Computed values

compound	symmetry	case	functional	result	lab value
KTiO2	I-42d	-	r2SCAN+U	highest magnetic moment on any atom 0.59 Bohr magnetons; μ_0M 0.00 T; ferromagnetic stabilization energy relative to the lowest competing magnetic order -22 meV per magnetic atom	-
MnCrS2	P-4m2	-	r2SCAN	atomic volume 21 A^3/atom	-
Li6IrO6	R-3	-	r2SCAN	theoretical direct gap E_g^dir 1.09 eV	-
cubic CsVF3	-	-	r2SCAN+U	atomic volume 16 A^3/atom	-
rosiaite-type MnSb2O6	-	-	r2SCAN+rVV10	volumetric mass density 6.07 g/cm^3; formation energy ΔE_cp relative to the most competing phases 45 meV per atom; crystal binding energy relative to isolated atoms 4.62 eV atom⁻¹	-
Cs2SnSb2	Ibam	-	r2SCAN+rVV10	formation energy -0.5 eV atom⁻¹	-
AuSn2As2	R-3m	-	r2SCAN	formation energy 0.1 eV atom⁻¹	-
tantalum nickel silicide (TaNiSi)	Pnma	-	PBE	atomic volume 14 A^3/atom	-
AgBe2BS4	I-42m	-	HSEsol	theoretical band gap 3.1 eV	-
Li2SiN2	I-42d	-	r2SCAN	volumetric mass density 2.53 g/cm^3; crystal binding energy relative to isolated atoms 4.60 eV atom⁻¹	-
intermetallic Ni3Al7	Im-3m	-	r2SCAN	formation energy -0.5 eV atom⁻¹	-
hexagonal Gd2O3	-	-	r2SCAN	highest magnetic moment on any atom 6.83 Bohr magnetons; μ_0M 0.00 T; ferromagnetic stabilization energy relative to the lowest competing magnetic order -4.6 meV per magnetic atom	-
Cu3PS4	Pmn2_1	-	r2SCAN, on the structure from HSE06	high-frequency dielectric constant calculated with r2SCAN 8.19	-
lanthanum magnesium iridium silicide (LaMgIr3Si)	P-6m2	-	r2SCAN	net magnetic moment μ 0.0 μB per atom	-
PtPoI8	C2	-	r2SCAN+rVV10	theoretical band gap 0.9 eV	-
tungsten cobalt boride (WCo3B2)	P6/mmm	-	r2SCAN	atomic volume 9 A^3/atom	-
PbSeO3	P4_1	-	HSE06	theoretical direct gap E_g^dir 4.71 eV	PbSeO3 (P21/m): band gap 3.17 eV
zinc telluride (ZnTe)	P4_2/mnm	-	r2SCAN+rVV10	volumetric mass density 5.42 g/cm^3; crystal binding energy relative to isolated atoms 2.56 eV atom⁻¹	ZnTe (F-43m): density 5.7 g/cm³ (300 K), cohesive energy 2.25 eV per atom (298 K)
copper gallium iodide (CuGaI2)	I4/mcm	-	HSE06	theoretical band gap 1.1 eV	-
titanium arsenide (Ti5As6)	P-31c	-	r2SCAN	atomic volume 19 A^3/atom	-
cadmium iron fluoride (CdFeF4)	P2/c	-	r2SCAN+U	atomic volume 13 A^3/atom	-
francium cesium chloride (FrCs3Cl4)	Pm-3m	-	r2SCAN+rVV10	atomic volume 42 A^3/atom	-
BiCmCl6	P-3	-	r2SCAN+rVV10	atomic volume 25 A^3/atom	-
potassium mercury arsenide (K4HgAs2)	R-3m	-	r2SCAN	volumetric mass density 3.16 g/cm^3; formation energy ΔE_cp relative to the most competing phases -84 meV per atom; crystal binding energy relative to isolated atoms 1.94 eV atom⁻¹	-
lanthanum hafnium niobium oxide (LaHfNbO6)	Imm2	-	r2SCAN	net magnetic moment μ 0.0 μB per atom	-
intermetallic VMn2	I4/mmm	-	PBE	net magnetic moment μ 0.0 μB per atom	-
GdBO3	P2_1/c	-	r2SCAN+rVV10	net magnetic moment μ 0.0 μB per atom	GdBO3 (C2/c): saturation moment per atom 1.32 μB (powder, 2 K, magnetisation saturated in 9 T)
MnSiB	Cmcm	spin-unpolarized	PBE	shear modulus 81 GPa; E 217 GPa	-
Lu(OH)3	P1	-	r2SCAN+D4	volumetric mass density 5.48 g/cm^3; formation energy ΔE_cp relative to the most competing phases 41 meV per atom	-
sodium lithium manganese nitride (NaLiMn2N2)	P4mm	-	r2SCAN+rVV10	formation energy -0.4 eV atom⁻¹	-
Gd6FeCuCd	Immm	-	r2SCAN	formation energy -0.1 eV atom⁻¹	-
potassium silver mercury chloride (K2AgHgCl6)	P2_1/c	-	r2SCAN+rVV10	formation energy -1.4 eV atom⁻¹	-